First-principles data

PBEsol run on cubic rhodium (space group Fm-3m, cubic), at 10 GPa finished: volume = 13.1 Å^3/atom [experiment: Rh (Fm-3m) at ambient pressure: volume 13.75 Å³/atom (diffraction)]
SCAN run on cubic boron arsenide finished: volume = 13.6 Å^3/atom [experiment: volume 13.63 Å³/atom (diffraction)]